GGA-PBEsol run on monoclinic Pb6S5Se (space group No. 12), (001) plane strained biaxially by -1.5% finished: strain energy = 3.535 meV atom⁻¹, average in-plane stress (tensile positive) = -1.413 GPa
HSE run on In2GaAs3 (space group P3m1), +1.5% biaxial strain in the (0001) plane finished: theoretical band gap = 0.40 eV
GGA-PBE run on tetragonal NiPd2Co (space group No. 123), (110) plane strained biaxially by -1.5% finished: net magnetic moment μ = 0.83 Bohr magnetons per atom
PBE+D3(BJ) run on trigonal Be3CS (space group No. 156), (0001) in-plane biaxial strain of -3.6%, no out-of-plane cell relaxation finished: theoretical smallest direct gap = 1.835 eV
HSE06@PBE run on trigonal GeSi5C6 (space group No. 156), fixed SnSi5C6 cell finished: theoretical smallest direct gap = 4.123 eV
PBE+U run on rhombohedral Cr3LaB4O12 (space group No. 155) finished: atomic volume = 10.4 Å^3/atom
SCAN run on NiAs-type CrSb (space group No. 194), without spin polarization finished: density of states within about 0.4 eV of the Fermi energy = 1.236 states/eV per atom
GGA-PBE run on CuAgBr2 (space group R3m) finished: hole eff. mass (directional harmonic avg.) = 0.488 mₑ
r²SCAN run on rock-salt YBi (space group Fm-3m) finished: density of states within about 0.2 eV of the Fermi energy = 0.114 states/eV per atom
LDA (VWN) run on tetragonal VMgPCl (space group No. 123), (001) plane strained biaxially by -0.75% finished: maximum local spin moment = 2.402 μ_B
GGA-PBEsol run on rhombohedral In2Ni3PBr (space group No. 160), (0001) in-plane biaxial strain of +2%, no out-of-plane cell relaxation finished: density of states within about 0.2 eV of the Fermi energy = 0.464 states/eV per atom, strain energy = 6.861 meV atom⁻¹, average in-plane stress (tensile positive) = 3.360 GPa
r²SCAN run on cubic MoNa2O4, (001) plane strained biaxially by -1% finished: strain energy = 1.094 meV atom⁻¹, average in-plane stress (tensile positive) = -1.344 GPa
GGA-PBE run on orthorhombic RuSr2O2S2 (space group No. 44), ε = +1.5% along [001], all other strain components zero finished: average nearest-neighbor distance = 2.334 angstrom, d_min(O–first shell) = 1.937 angstrom, distance from oxygen to the furthest atom in its first coordination sphere = 2.012 angstrom
LDA run on Cs2OsBr6 (space group Fm-3m) finished: enthalpy of formation = -1.26 eV/atom
r²SCAN run on trigonal In2AlAsBi2 (space group No. 156), pressurized to 2 GPa finished: density of states within about 0.2 eV of the Fermi energy = 0.045 states/eV per atom
rSCAN run on tetragonal AlBi2Pd3Br2 (space group No. 119) finished: density of states within about 0.2 eV of the Fermi energy = 0.295 states/eV per atom
GGA-PBEsol run on rhombohedral Co3MoGeSi3 (space group No. 146) finished: density of states within about 0.2 eV of the Fermi energy = 0.742 states/eV per atom
GGA-PBEsol run on hexagonal CuLi4AsF3 (space group No. 191), pressurized to 4.5 GPa finished: volume strain εV = -8.980 %
rev-vdW-DF2 run on rhombohedral AsI3 (space group No. 148) finished: atomic volume = 36.8 Å^3/atom; vs experiment: volume 40.19 Å³/atom (diffraction)
LDA+U run on MnHfO2Br2 (space group Cmm2) finished: maximum local spin moment = 4.179 μ_B
PBE+D3(BJ) run on HfPtS2Se2 (space group P2/m), on the lattice of TiPtS2Se2 finished: average nearest-neighbor distance = 2.478 angstrom, mean Hf-site bond distance (CN = 6) = 2.595 angstrom
SevenNet-0 (machine-learned potential) run on cubic SnZrSrPbO6 (space group No. 216) finished: minimum optical phonon frequency ω_min at the Γ point (imaginary modes negative) = -157.4 1/cm
PBE+D3(BJ) run on rhombohedral PtCdCl6 (space group No. 166) (remark: doubtful) finished: me* = 0.46 mₑ
GGA-PBE run on hexagonal CoTi (space group No. 187) finished: atomic volume = 13.5 Å^3/atom